Ge2Hf2V [P4/mbm] by BEEF-vdW => volume 17 Å³/atom
Hf4Se5Te5Ti [P3m1], uniaxially strained by +1.5% along [1-100] by r2SCAN+rVV10 => calculated VBM–CBM gap 0.0 eV
C2H4Sb4 [Cc] by MS-B86bl (remark: doubtful: it includes the strain energy of another functional's geometry) => formation energy 0.2 eV per atom
MnScSi [P4/nmm] by DFT-HSE06 => calculated VBM–CBM gap 0.0 eV
Sr3LaSe4 [Cmmm] by DFT-r2SCAN => formation energy -2.3 eV per atom
S5Sn6 [C2/m], uniaxially strained by -0.8% along [001] by DFT-r2SCAN => lattice parameter along the a axis 7.096 Å, lattice constant b 12.88 Å, lattice constant c 6.534 Å, D_calc 5.249 g cm⁻³, mean NN distance 2.660 Å, shortest S nearest-neighbour distance 2.631 Å
Ge2Nb3SiV3 [P-62m], (0001)-layered antiferromagnetic order by OFR2 => total magnetic moment per atom 0.0 μB/atom
BiGaIr2Nb2 [I-42d], cell parameters taken from Nb2Co2GaBi by DFT-PBEsol => Debye temperature from elastic constants 316.7 K
GeSi13 [Cm], at 0.5 GPa by DFT-r2SCAN => volume 20 Å³/atom
CHf4PSi2 [P-3m1] by DFT (LDA) => density of electronic states g(E) within roughly 0.2 eV on either side of the Fermi level 0.537 states/eV per atom
MgSTe3Zn3 [Amm2] by PET-OMat-S (machine-learned potential) => bulk modulus B 42 GPa
O6Sr2TaZr [Fm-3m], cell parameters taken from Ba2ZrTaO6 by DFT-PBEsol => density of electronic states g(E) within roughly 0.2 eV on either side of the Fermi level 0.201 states/eV per atom, isotropic shear modulus μ (Hill approximation) 74.71 GPa, aggregate Young's modulus Y (VRH) 192.5 GPa, C11 315.5 GPa, C12 69.31 GPa, C44 52.84 GPa
AsF5H2Te [P21] by r2SCAN+D3(BJ) (remark: doubtful: the cells may differ in a second way, such as a distortion that only some of them made, so their differences needn't come from the stated change) => D_calc 3.538 g cm⁻³, mean NN distance 1.785 Å, lattice parameter along the a axis 5.422 Å, lattice constant b 6.904 Å, lattice constant c 7.570 Å, angle between the a and c axes of the conventional cell 97.16 deg
Al7Cu4Rh [Cmm2], at 16 GPa by DFT (LDA) => density of electronic states g(E) within roughly 0.4 eV on either side of the Fermi level 0.299 states/eV per atom
Ag3In4Ni5 [P3m1] by MACE-MPA-0 (machine-learned potential) (remark: without LO-TO splitting) => highest phonon wavenumber at q = 0 (without LO–TO splitting) 187 cm-1
C5H3Br2N [Fmm2] by r2SCAN+D3(BJ) (remark: doubtful) => electron effective mass 2.40 m0
rock-salt zirconium nitride by rev-vdW-DF2 => density of electronic states g(E) within roughly 0.2 eV on either side of the Fermi level 0.329 states/eV per atom, mean Fermi speed 10.34 10⁵ m/s, isotropic shear modulus μ (Hill approximation) 156.7 GPa, aggregate Young's modulus Y (VRH) 391.9 GPa, C11 564.6 GPa, C12 109.8 GPa; vs experiment: shear modulus 153 GPa (rock salt, average shear modulus), Young's modulus 510 GPa (fcc), C11 471 GPa (rock salt), C12 88 GPa (295 K, neutron scattering)
FeH3Na [P63/mmc], 90° spin spiral by DFT-PBEsol => mean NN distance 1.854 Å
Ge4NiTi [F222] by DFT-r2SCAN => density of electronic states g(E) within roughly 0.2 eV on either side of the Fermi level 0.502 states/eV per atom
Ru4CuAl5 [P4/mmm], -3% uniaxial strain along [100] by DFT-r2SCAN => volume 13 Å³/atom
Hf2V3Rh [R-3m], +1% biaxial strain in the (0001) plane by PET-OMAD-S (machine-learned potential) => E(ε) − E(0) 2.022 meV/atom, average in-plane stress (σxx + σyy)/2 (tensile > 0) 1.952 GPa
AuNi3O [Pm-3m] by DFT-r2SCAN => formation energy -0.3 eV per atom
Au2MgSe4Sn [I-4] by DFT-r2SCAN => calculated VBM–CBM gap 0.0 eV
AgCo2NiRh2 [Amm2], cell parameters taken from Co2Cu2NiAg by DFT-PBEsol => mean NN distance 2.468 Å, average nearest-neighbor distance at the 12-coordinate Rh site 2.555 Å